{"compound": "spinel CoFe2O4", "space_group": "Fd-3m", "method": "r2SCAN+U and HSE06", "ε_s": 15.7, "observed": "static permittivity = 10 (inverse spinel, polycrystal, 298 K, approximate, at 6.6 cm wavelength)"}
{"compound": "Ca3Te2S", "space_group": "P-3m1, trigonal", "method": "r2SCAN + SOC", "intrinsic S_aa(900 K) [uV/K]": -112, "intrinsic Seebeck coefficient along the c axis at 900 K [uV/K]": -730}
{"compound": "Sr5As3O12F apatite", "method": "HSE06", "optical permittivity ε_opt": 2.77, "refractive index n": 1.66, "n_max − n_min": 0.004, "R (below E_g)": 0.062, "electronic polarizability [Å³ per formula unit]": 28.5}
{"compound": "bixbyite Al2O3", "space_group": "Ia-3", "method": "r²SCAN", "ε_s": 9.5, "observed": "Al2O3 (corundum, R-3c): static permittivity = 9 (298 K, at 60 Hz)"}
{"compound": "Ag2CdSiTe2Se2", "space_group": "Fmm2", "method": "r2SCAN+rVV10 and r2SCAN", "conduction-band Fröhlich electron–phonon coupling constant": 0.275, "stabilisation energy of the electron polaron [meV]": 5.5, "electron polaron mass [m₀]": 0.11, "hole Fröhlich coupling constant": 0.701, "binding energy of the hole polaron [meV]": 14, "polaron-renormalized hole effective mass [m₀]": 0.62}
{"compound": "InScBi2O6", "space_group": "R3, rhombohedral", "method": "r²SCAN", "average phonon frequency of the Bi atoms [1/cm]": 99, "average phonon frequency of the Sc atoms [1/cm]": 283, "average phonon frequency of the In atoms [1/cm]": 177, "average phonon frequency of the O atoms [1/cm]": 374}
{"compound": "kieserite-type CoSeO4·H2O", "method": "r2SCAN+U", "vibrational Helmholtz free energy at 50 K [meV/atom]": 128, "vibrational Helmholtz free energy at 100 K [meV/atom]": 126, "vibrational Helmholtz free energy at 200 K [meV/atom]": 118, "vibrational Helmholtz free energy at 298 K [meV/atom]": 104, "vibrational Helmholtz free energy at 600 K [meV/atom]": 32, "vibrational Helmholtz free energy at 1000 K [meV/atom]": -112}
{"compound": "K2ZnSbS4H", "space_group": "P-1, triclinic", "system": "holes", "method": "r2SCAN + SOC", "Seebeck coefficient (1e+18 cm⁻³ doping, 600 K) [uV/K]": 751, "Seebeck coefficient (1e+19 cm⁻³ doping, 600 K) [uV/K]": 553, "Seebeck coefficient (1e+20 cm⁻³ doping, 600 K) [uV/K]": 355, "Seebeck coefficient (1e+21 cm⁻³ doping, 600 K) [uV/K]": 158}
{"compound": "CrLaGe3", "space_group": "P63/mmc, hexagonal", "method": "r²SCAN", "vibrational Helmholtz free energy at 50 K [meV/atom]": 28, "vibrational Helmholtz free energy at 100 K [meV/atom]": 24, "vibrational Helmholtz free energy at 200 K [meV/atom]": 4, "vibrational Helmholtz free energy at 298 K [meV/atom]": -27, "vibrational Helmholtz free energy at 600 K [meV/atom]": -166, "vibrational Helmholtz free energy at 1000 K [meV/atom]": -410}
{"compound": "Cs3AuSi4", "space_group": "Pmmn", "method": "r²SCAN", "remark": "without LO-TO splitting", "highest phonon wavenumber at q = 0 (without LO–TO splitting) [1/cm]": 468}
{"compound": "NiLi2O3", "space_group": "C2/m, monoclinic", "method": "r2SCAN+U + SOC", "n_i at 900 K [cm^-3]": 4.2e+16}
{"compound": "CuPt-type GaInP2", "method": "HSE06 + SOC", "undoped electrical conductivity over relaxation time at 900 K [×10¹⁸ per Ω m s]": 0.00052}
{"compound": "Zr2InN", "space_group": "R-3m", "method": "r²SCAN", "energy below which phonons contribute half of the electrical resistivity at 77 K [meV]": 16}
{"compound": "SnAl2Ga3La3O14", "space_group": "P321, trigonal", "method": "r²SCAN", "frequency of the strongest IR mode [1/cm]": 548, "band strength A of the most intense IR absorption [km/mol]": 1654, "infrared intensity sum [km/mol]": 16317, "frequency of the highest polar LO mode [1/cm]": 840}
{"compound": "MnGdGe2O7", "space_group": "Cmme, orthorhombic", "method": "r2SCAN+U", "E above hull [meV/atom]": 0.0, "crystallographic density D_x [g/cc]": 6.17}
{"compound": "AcOCl", "space_group": "P4/nmm, tetragonal", "method": "r²SCAN", "vibrational Helmholtz free energy at 50 K [meV/atom]": 38, "vibrational Helmholtz free energy at 100 K [meV/atom]": 34, "vibrational Helmholtz free energy at 200 K [meV/atom]": 16, "vibrational Helmholtz free energy at 298 K [meV/atom]": -12, "vibrational Helmholtz free energy at 600 K [meV/atom]": -138, "vibrational Helmholtz free energy at 1000 K [meV/atom]": -365}
{"compound": "Pd3As2S8", "space_group": "P-3m1, trigonal", "method": "r2SCAN+rVV10", "vibrational Helmholtz free energy at 50 K [meV/atom]": 41, "vibrational Helmholtz free energy at 100 K [meV/atom]": 38, "vibrational Helmholtz free energy at 200 K [meV/atom]": 21, "vibrational Helmholtz free energy at 298 K [meV/atom]": -5, "vibrational Helmholtz free energy at 600 K [meV/atom]": -127, "vibrational Helmholtz free energy at 1000 K [meV/atom]": -346}
{"compound": "InSe2", "space_group": "C2/m", "system": "holes", "method": "HSE06 + SOC", "peak thermoelectric power factor per relaxation time at 300 K [×10¹⁰ W/(m K² s)]": 11, "peak thermoelectric power factor per relaxation time at 600 K [×10¹⁰ W/(m K² s)]": 26, "peak thermoelectric power factor per relaxation time at 900 K [×10¹⁰ W/(m K² s)]": 42}
{"compound": "Cu2MgSiS4", "space_group": "Pmn21", "system": "Si 2p core level, reference: silicon, in space group 227", "method": "r²SCAN", "binding energy relative to the valence band maximum [eV]": 101.16, "XPS binding energy shift [eV]": 2.37, "core-level binding energy shift due to initial-state effects [eV]": 1.91, "final-state contribution to the CLS [eV]": 0.46}
{"compound": "VCdNaO4", "space_group": "Cmcm, orthorhombic", "system": "temp. 300 K", "method": "r²SCAN", "phonon thermal conductivity (κ_ph) [W/(m·K)]": 2.4, "lattice thermal conductivity κ_l in the absence of isotopic disorder [W/(m·K)]": 2.4, "lattice contribution to the thermal conductivity with 100 nm grains [W/(m·K)]": 2.0, "phononic thermal diffusivity [mm²/s]": 0.99, "constant-volume heat capacity [MJ/(m³ K)]": 2.42, "heat-capacity-weighted mean anharmonic linewidth relative to frequency (%)": 5.9}
{"compound": "cubic HgTe", "space_group": "F-43m, cubic", "method": "r2SCAN+rVV10", "remark": "without LO-TO splitting", "highest phonon wavenumber at q = 0 (without LO–TO splitting) [1/cm]": 106, "observed": "HgTe (zinc blende, F-43m): highest zone-centre phonon = 116 cm⁻¹ (film, 1.5 K, resonant Raman scattering)"}
{"compound": "ZrSrO3", "space_group": "Cmcm, orthorhombic", "system": "holes", "method": "HSE06 + SOC", "Seebeck coefficient (1e+18 cm⁻³ doping, 900 K) [uV/K]": 848, "Seebeck coefficient (1e+19 cm⁻³ doping, 900 K) [uV/K]": 650, "Seebeck coefficient (1e+20 cm⁻³ doping, 900 K) [uV/K]": 452, "Seebeck coefficient (1e+21 cm⁻³ doping, 900 K) [uV/K]": 260}
{"compound": "rock-salt ScSb", "space_group": "Fm-3m", "method": "r2SCAN + SOC", "remark": "The undoped crystal's own electrons and holes change the coefficient by 10 μV/K or more up to 10²¹ per cm³ at 300 K, up to 10²¹ at 600 K and up to 10²¹ at 900 K, and the second set's often at heavier doping and lower temperature too. Those values, of which some even have their sign reversed, hang on the overlap, and on giving electrons and holes the same relaxation time. r2SCAN can close a real gap. HSE06 gives these bands no gap", "undoped thermopower S at 300 K with relaxation time inversely proportional to the DOS [uV/K]": 0, "undoped thermopower S at 600 K with relaxation time inversely proportional to the DOS [uV/K]": 0, "undoped thermopower S at 900 K with relaxation time inversely proportional to the DOS [uV/K]": 1}
{"compound": "HfYSbO6", "space_group": "P-31c, trigonal", "system": "temp. 600 K", "method": "r²SCAN", "heat-carrier mean free path (median) [nm]": 29, "median phonon group velocity (heat-carrying modes) [km/s]": 2.9, "median lifetime of heat-carrying phonons [ps]": 7.5}